Ti2BO (R-3m)
functional: r2SCAN
enthalpy of formation: -1.81 eV atom⁻¹

AlTe (aluminum telluride) (C2/m, monoclinic)
functional: evGW0
calculated electronic band gap: 2.69 eV

LiBeSb (P63mc)
functional: r2SCAN
volume per atom: 16.9 Å³ per atom
observed: volume = 16.78 Å³/atom (diffraction)

CsTlZnB₂O₅ (P1̄, triclinic)
functional: r2SCAN
total magnetic moment per atom: 0.00 μ_B/atom